DFT results

| formula | symmetry | functional | remark | volume [Å³ per atom] | expt. |
|---|---|---|---|---|---|
| Cu2ZnSnSe2Te2 | Fmm2 | DFT (r2SCAN) | - | 25.8 | - |
| monoclinic SnPd$_8$Sb$_2$ | C2/m | DFT (r2SCAN) | - | 16.8 | - |
| BaYTe2H | P4/mmm | SG4 | - | 29.9 | - |
| orthorhombic Ga$_2$AuMgBa | Imm2 | DFT (r2SCAN) | - | 23.6 | - |
| hexagonal Ta$_4$CN$_3$ | P$\bar{6}$m2 | DFT (PBEsol) | - | 10.8 | - |
| trigonal SnAg$_6$Sr$_2$ | P$\bar{3}$m1 | PET-MAD-S 1.6 (machine-learned potential) | - | 23.1 | - |
| orthorhombic Pt$_3$Ti$_4$Ta | Cmmm | DFT (PBEsol) | - | 15.6 | - |
| tetragonal Sn$_2$Ca$_2$SeS$_3$ | I4/mmm | PET-MAD-S 1.6+D3(BJ) (machine-learned potential) | - | 24.4 | - |
| trigonal Cu$_2$SrBaSi$_2$ | P$\bar{3}$m1 | PET-OMAD-S (machine-learned potential) | - | 23.1 | - |
| orthorhombic InScLuF$_7$ | Immm | SevenNet-0 (machine-learned potential) | - | 15.8 | - |
| orthorhombic thallium fluoride | Pbcm | rev-vdW-DF2 | - | 21.7 | volume = 21.68 Å³/atom (diffraction) |
| tetragonal ScLiK$_2$Cl$_6$ | I4/m | DFT (r2SCAN) | - | 24.8 | - |
| tetragonal FePd$_2$Ni | P4/mmm | DFT (PBEsol) | - | 12.9 | - |
| tetragonal PtRh$_3$ | I4/mmm | HSEsol | - | 13.6 | - |
| monoclinic Zn$_4$Hg$_2$S$_2$Te$_3$Se | Cm | Stillinger-Weber (force field) | - | 26.0 | - |
| cubic ZrHf$_3$O | Pm$\bar{3}$m | DFT (r2SCAN) | - | 18.2 | - |
| Ga6As3P2Sb | Cm | DFT (PBEsol) | - | 22.9 | - |
| monoclinic Al$_4$Cu$_2$Co | Cm | DFT (r2SCAN) | - | 13.2 | - |
| tetragonal AuAgNi$_8$La$_4$Sb$_6$ | I$\bar{4}$2m | DFT (PBEsol) | - | 19.2 | - |
| Ni2CuSn | Pmmm | MACE-MPA-0 (machine-learned potential) | - | 13.3 | Ni2CuSn (Fm-3m): volume = 13.05 Å³/atom (diffraction) |
| cubic ZrBa$_6$O$_8$ | Fm$\bar{3}$m | SOGGA11 | - | 21.0 | - |
| orthorhombic Zn$_8$Cu$_3$CoMn$_4$ | Fmmm | DFT (PBEsol) | - | 12.5 | - |
| cubic Co$_{16}$Ir$_4$AlTi$_3$ | P$\bar{4}$3m | DFT (r2SCAN) | doubtful | 12.1 | - |
| tetragonal AuFe$_2$Zr$_3$ | P4/mmm | DFT (PBEsol) | - | 16.6 | - |
| tetragonal Zn$_2$HgMgSe$_4$ | I$\bar{4}$2m | DFT (PBEsol) | - | 24.8 | - |
| monoclinic Zn$_3$AuIr$_2$ | P2/m | vdW-DF-C09 | - | 14.0 | - |
| InAlO3 | R3c | DFT (PBEsol) | - | 10.2 | - |
| monoclinic strontium pyrophosphate | C2/m | r²SCAN+D3(BJ)-ATM | - | 14.6 | Sr2P2O7 (Pna21): volume = 14.42 Å³/atom (diffraction) |
| ScTa3Nb5 | Imm2 | DFT (r2SCAN) | - | 18.6 | - |
| Ti2Cr2Al7Ga5 | I-42m | MACE-MPA-0 (machine-learned potential) | - | 14.9 | - |
| monoclinic Bi$_6$Sn$_3$Sb$_2$As | C2/m | optPBE-vdW | - | 32.2 | - |
| tetragonal ScRbO$_2$ | I$\bar{4}$2d | SevenNet-0 (machine-learned potential) | - | 19.9 | ScRbO2 (P63/mmc): volume = 14.63 Å³/atom (diffraction) |